DFT results

GGA-PBE predicts that an atomically thin sheet of InGaSSe (+2% uniaxial strain along a shortest lattice vector, other dimensions held) (remark: doubtful) has an ionization potential of 5.99 eV.
DFT-LDA gives Hf2MoN3 in Immm an atomic volume of 10.7 Å^3/atom.
GGA-PBEsol predicts that SiGe in P63mc (-4.5% biaxial strain in the (0001) plane) has a wavenumber of the lowest-lying optical phonon at the Brillouin zone centre (negative if imaginary) of 47.73 1/cm.
DFT-LDA predicts that NiFe in Pm-3m, No. 221 (at 7.5 GPa) has a net magnetization of 1.64 μB per atom. When Fe0.5Ni0.5 (alloy, Fm-3m) at ambient pressure is measured, the saturation moment per atom is 1.65 μB (magnetisation).
rev-vdW-DF2 predicts that W4SeTe7 in P3m1, No. 156 (-2% uniaxial strain along [1-100]) (remark: doubtful) has a directionally averaged hole effective mass (harmonic mean) of 0.631 m_0.
SCAN gives CsCl-type InRh an atomic volume of 16.4 Å^3/atom. Measurements on it find a volume of 16.32 Å³/atom (diffraction).
PET-MAD-S 1.6 (machine-learned potential) predicts that In3AsSb2 in Imm2, No. 44 has a Hill shear modulus of 21.43 GPa, an E_Hill of 55.76 GPa, a Poisson's ratio (Hill) of 0.301, a calculated Vickers hardness (empirical relation) of 3.236 GPa, a vL (polycrystal) of 3.658 km/s and an aggregate shear-wave velocity VS of 1.952 km/s.
GGA-PBE predicts that TbCrB2 in Imma, No. 74 has a formation enthalpy of -0.16 eV atom⁻¹.
r²SCAN predicts that hexagonal vanadium disilicide (-4.5% biaxial strain in the (10-10) plane) has a DOS near EF (about ±0.2 eV) of 0.468 states/eV per atom, a total energy per atom referenced to zero strain of 87.40 meV/atom and an average in-plane stress (tensile positive) of -26.91 GPa.
rVV10 predicts that Ge2BiInS5 in P3m1, No. 156 has a wavenumber of the lowest-lying optical phonon at the Brillouin zone centre (negative if imaginary) of 17.17 1/cm.
PBE+D3(BJ) gives GaB3P4 in P-43m, No. 215 a wavenumber of the lowest-lying optical phonon at the Brillouin zone centre (negative if imaginary) of 173.5 1/cm.
PET-OMat-S+D3(BJ) (machine-learned potential) gives an atomically thin sheet of Bi2Sb4Se3Te6 (+1% biaxial strain in its plane) a total energy per atom referenced to zero strain of 1.381 meV/atom and an average in-plane stress σ2D (+ tensile, − compressive) of 0.706 N/m.
HSE06@PBE gives YInGeSiO7 in P1, No. 1 (-1% biaxial strain in the (001) plane) a theoretical Eg (direct) of 4.891 eV.
GLLB-SC gives CdZnMo2O8 in P2, No. 3 (remark: doubtful) a directionally averaged hole effective mass (harmonic mean) of 1.298 m_0.
BLYP predicts that ZnPb in Pmma has an atomic volume of 28.1 Å^3/atom.
PET-OMat-S (machine-learned potential) predicts that Cs2CdPbBr6 in Fm-3m, No. 225 (+2% biaxial strain in the (001) plane) has a total energy per atom referenced to zero strain of 3.923 meV/atom and an average in-plane stress (tensile positive) of 0.760 GPa.
DFT-LDA gives Ba2ZrPbO6 in I4/m, No. 87 (+1.6% biaxial strain in the (001) plane) an average electron effective mass of 0.38 m_0.
PET-OMAD-S (machine-learned potential) gives simple cubic arsenic (remark: doubtful: it includes the strain energy of another functional's geometry) an energy per atom referenced to the Cmce structure of 43.39 meV/atom.
B3PW91 predicts that GaB2As2Sb in P3m1, No. 156 has a theoretical Eg (direct) of 1.365 eV.
PET-OMAD-S (machine-learned potential) predicts that HfTiMoN3 in P3m1, No. 156 has a wavenumber of the lowest-lying optical phonon at the Brillouin zone centre (negative if imaginary) of 107.2 1/cm.
GGA-PBEsol predicts that K2SrNiN6O12 in Fm-3, No. 202 (at 1.5 GPa) has an atomic volume of 12.3 Å^3/atom. Measurements on K2SrNiN6O12 (Fm-3) at ambient pressure find a volume of 13.18 Å³/atom (diffraction).
DFT-LDA gives MgZnO2 in R3m, No. 160 (at 3 GPa) an atomic volume of 11.2 Å^3/atom.
GGA-PBEsol gives Li3PbGaTe4 in P-43m (remark: without LO-TO splitting) a highest optical phonon frequency at Γ of 326 1/cm.
GW (G0W0 from PBE) predicts that wurtzite ZnS in P63mc has a theoretical electronic band gap of 3.44 eV. In the lab, it shows a band gap of 3.91 eV (2H, 2 K, gap at Gamma).
Stillinger-Weber (force field) gives zinc-blende ZnSe (at 3 GPa) an atomic volume of 21.8 Å^3/atom. Experiment gives ZnSe (F-43m) at ambient pressure a volume of 22.55 Å³/atom (diffraction).
GGA-PBEsol gives ideal β-cristobalite GeO2 in Fd-3m (-1% biaxial strain in the (110) plane) an atomic volume of 21.3 Å^3/atom. In experiments on unstrained GeO2 (P42/mnm), the volume is 9.23 Å³/atom (diffraction).
DFT-LDA gives NbSn2S3Se3 in P3m1 (-3% biaxial strain in the (0001) plane) a total density of states (TDOS) at EF of 0.268 states/eV per atom.
r²SCAN predicts that kesterite Ag2ZnSiSe4 has a crystal density of 5.378 g cm⁻³, a ⟨dNN⟩ of 2.404 Å, a lattice constant a of 5.979 Å, a cell parameter along the c axis of 10.80 Å and an average of the 4 shortest interatomic distances from the Ag site of 2.661 Å.
GGA-PBEsol predicts that Sn3Ge in C2/m, No. 12 (-0.75% uniaxial strain along [100]) has an atomic volume of 24.8 Å^3/atom.
HSE gives YAlO3 (yttrium orthoaluminate) in R32, No. 155 (at 4 GPa) a theoretical electronic band gap of 5.93 eV.
MACE-MPA-0+D3(BJ) (machine-learned potential) gives SiS2-type beryllium chloride (+2% biaxial strain in the (100) plane) a total energy per atom referenced to zero strain of 2.357 meV/atom and an average in-plane stress (tensile positive) of 0.786 GPa.
r²SCAN0 gives In2AlAs3 in P3m1, No. 156 a theoretical Eg (direct) of 1.867 eV.